Simulation summary

[r2SCAN+rVV10] trigonal Bi2AgPt (P-3m1), (10-10) surface: vacuum work function = 4.25 eV
[DFT (r2SCAN)] orthorhombic CoFe5 (Cmmm): enthalpy of formation = -0.09 eV/atom
[hybrid DFT (HSE06)] rhombohedral ZrLi2TeO6 (R3): net magnetization = 0.00 μB per atom
[DFT (r2SCAN)] antifluorite Ag2Te (Fm-3m): volume per atom = 25.0 A^3/atom; vs experiment: Ag2Te (P21/c): volume = 22.58 Å³/atom (295 K, diffraction)
[hybrid DFT (HSE06)] trigonal Be2CaAs2 (P-3m1): calculated bandgap = 1.26 eV
[DFT (r2SCAN)] monoclinic Ti4YN6 (C2): enthalpy of formation = -1.69 eV/atom
[DFT (r2SCAN)] Fe6Si2B (P-62m), (10-10) surface: surface energy σ = 2.26 J/m^2
[DFT (r2SCAN)] tetragonal Ca5Sb3O (I4/mcm), (112) surface: surface energy σ = 0.67 J/m^2
[DFT (r2SCAN)] orthorhombic ZrSrF6 (Cmme), (110) surface: surface energy σ = 0.45 J/m^2
[DFT (r2SCAN)] tetragonal RhPrGe3 (I4mm): enthalpy of formation = -0.75 eV/atom
[DFT (r2SCAN)] orthorhombic In3Au3Nd (Pmmn), (001) surface: vacuum work function = 4.41 eV
[DFT (r2SCAN)] orthorhombic Al3Ni (Pnma), (201) surface, spin polarization neglected: surface energy σ = 1.52 J/m^2
[LDA against the same mixture relaxed again] monoclinic MoLaO4 (C2/c), compare: mixture: ΔE_LDA vs. competing-phase mixture = 53 meV atom⁻¹
[DFT (r2SCAN)] orthorhombic Ti5B6 (Cmmm): net magnetization = 0.00 μB per atom
[hybrid DFT (HSE06)] orthorhombic CuY2CsS4 (Cmcm): calculated bandgap = 2.01 eV
[DFT (r2SCAN)] CaLaMgSbO6 (Pc), no spin: volume per atom = 12.3 A^3/atom
[DFT (r2SCAN)] trigonal Be2MgP2 (P-3m1): bulk modulus = 94 GPa
[DFT (r2SCAN)] rhombohedral Mg5SeS4 (R-3m): net magnetization = 0.00 μB per atom
[DFT (r2SCAN)] HfMn2 (P63/mmc): mass per unit volume = 10.08 g/cm3, ΔE vs. competing phases = -76 meV atom⁻¹, cohesive energy of the solid = 4.46 eV/atom, electronic DOS g(EF) = 0.49 per eV per atom
[derived from G₀W₀@HSE06] hexagonal Sc2O2S (P63/mmc): G0W0 correction to the HSE06 band gap = 0.94 eV
[DFT (r2SCAN)] tetragonal WMg3N4 (I4/mmm): calculated bandgap = 0.00 eV
[G₀W₀@HSE06] Cr(BF4)F (C2/c): smallest direct QP gap between same-spin bands from one-shot GW on HSE06 = 7.48 eV, CBM exchange splitting (G0W0, HSE06 starting point) = 0.53 eV, G0W0 quasiparticle band gap with an HSE06 starting point = 7.48 eV, exchange splitting of the valence band maximum from G0W0 on top of HSE06 = 5.13 eV
[DFT (r2SCAN)] orthorhombic Ba2TeCl2 (Pnma): volume per atom = 36.0 A^3/atom
[DFT (r2SCAN)] monoclinic CuCo2Fe8 (C2/m), (310) surface: surface energy σ = 2.64 J/m^2